Calculated properties

DFT (LDA) predicts that NaLiTaNbO6 (C2) (remark: doubtful: it includes the strain energy of another functional's geometry) has an energy of formation of -2.91 eV per atom.

DFT (LDA) predicts that BiSbSnTe4 (R3m) (remark: doubtful: it includes the strain energy of another functional's geometry) has an energy of formation of -0.18 eV per atom.

DFT (r2SCAN) predicts that Ta2WMo (Immm) (remark: doubtful: it includes the strain energy of another functional's geometry) has an energy of formation of -0.07 eV per atom.

PET-OMAD-S (machine-learned potential) predicts that CSi8Sn3 (Cm) has an energy of formation of 0.15 eV per atom.

r2SCAN+rVV10 gives a free-standing 2D crystal of Hf2Se6Ti (C2/m) (1L) (remark: doubtful: it includes the strain energy of another functional's geometry) an energy of formation of -1.39 eV per atom.

SevenNet-0+D3(BJ) (machine-learned potential) gives As2Se3 (P21/c) an energy of formation of -0.13 eV per atom. As measured, it has a formation enthalpy of -85.9 kJ/mol (at 298 K, by fluorine combustion calorimetry).

DFT (r2SCAN) predicts that Pt2S2SeTe (P3m1) (remark: doubtful: it includes the strain energy of another functional's geometry) has an energy of formation of -0.39 eV per atom.

MACE-MPA-0 (machine-learned potential) predicts that α-ThSi2-type Si2Sr has an energy of formation of -0.36 eV per atom. Experimentally, it has a formation enthalpy of -120.9 kJ/mol (298 K, Knudsen effusion mass spectrometry and weight loss).

DFT-PBE predicts that La9Pd4Pt2 (P1) (remark: doubtful: it includes the strain energy of another functional's geometry) has an energy of formation of -0.74 eV per atom.

DFT-PBEsol predicts that B2Na6SSe5 (P1) has an energy of formation of -0.80 eV per atom.

DFT-PBE gives Na2Bi2S3Te (Cm) an energy of formation of -0.68 eV per atom.

PET-OMat-S+D3(BJ) (machine-learned potential) gives 4H-S2Sn an energy of formation of -0.55 eV per atom. Experimentally, S2Sn (P-3m1) has a formation enthalpy of -167 kJ/mol (298 K).

DFT (r2SCAN) predicts that ordered Ge0.75Sn0.25 (P-3m1) (remark: doubtful: it includes the strain energy of another functional's geometry) has an energy of formation of 0.06 eV per atom.

DFT-PBEsol predicts that antifluorite BBe2 has an energy of formation of 0.05 eV per atom. In the lab, it shows a formation enthalpy of -16.7 kcal/mol (298 K).

DFT-PBEsol gives Cs2F6HgMn (Fm-3m) an energy of formation of -2.39 eV per atom.

DFT-PBE predicts that ordered Hf0.5Ti0.5O2 (C2/m) (remark: doubtful: it includes the strain energy of another functional's geometry) has an energy of formation of -3.30 eV per atom. When HfTiO4 (orthorhombic alpha-PbO2 type, disordered, Pbcn) is measured, the formation enthalpy is -2034 kJ/mol, or -3.513 eV/atom (powder, 298 K, oxide-melt solution calorimetry with tabulated oxide enthalpies).